LDA gives SnGeS3Se in P1 (-1.5% biaxial strain in the (001) plane) a theoretical lowest direct band-gap energy E_dir of 1.573 eV.

PBE predicts that CdZnO2 in P-4m2 (on the lattice of MgZnO2) has a theoretical lowest direct band-gap energy E_dir of 0.202 eV.

PBEsol gives SrPbTi2O6 in I-42m, No. 121 (+1.5% biaxial strain in the (001) plane) a theoretical lowest direct band-gap energy E_dir of 1.863 eV.

LDA predicts that HgZn7Te8 in Pm (-1.5% biaxial strain in the (010) plane) has a theoretical lowest direct band-gap energy E_dir of 0.843 eV.

PBE+D3(BJ) predicts that InAl5P6 in Cm, No. 8 has a theoretical lowest direct band-gap energy E_dir of 1.910 eV.

HSE06@PBE gives W2MoO9 in Cmmm, No. 65 (-0.75% uniaxial strain along [010]) a theoretical lowest direct band-gap energy E_dir of 2.612 eV.

GLLB-SC predicts that GaAl2As3 in I-4m2, No. 119 has a theoretical lowest direct band-gap energy E_dir of 2.197 eV.

HSE06@PBE predicts that HfGe2SiO8 in P3, No. 143 (+2.4% biaxial strain in the (0001) plane) has a theoretical lowest direct band-gap energy E_dir of 5.220 eV.

PBE0@PBE predicts that Si2CGe in I-42d, No. 122 (+2% biaxial strain in the (001) plane, other dimensions held) has a theoretical lowest direct band-gap energy E_dir of 1.567 eV.

Measurements on unstrained GaSb (zincblende, F-43m) find a band gap of 0.81 eV (4 K). PBE0 predicts that zinc-blende GaSb in F-43m (+2% uniaxial strain along [111]) has a theoretical lowest direct band-gap energy E_dir of 0.794 eV.

LDA gives Pb2ZrHfO6 in Fm-3m, No. 225 (on the lattice of Pb2ZrTiO6) a theoretical lowest direct band-gap energy E_dir of 2.336 eV.

Measurements on unstrained RuSb2 (orthorhombic marcasite-type, Pnnm) find a smallest direct gap of 0.79 eV (single crystal, along c, infrared reflectivity). SCAN gives marcasite-type ruthenium diantimonide (+2.4% biaxial strain in the (001) plane, other dimensions held) (remark: doubtful: the gap is so narrow that the bands may be crossed or inverted) a theoretical lowest direct band-gap energy E_dir of 0.562 eV.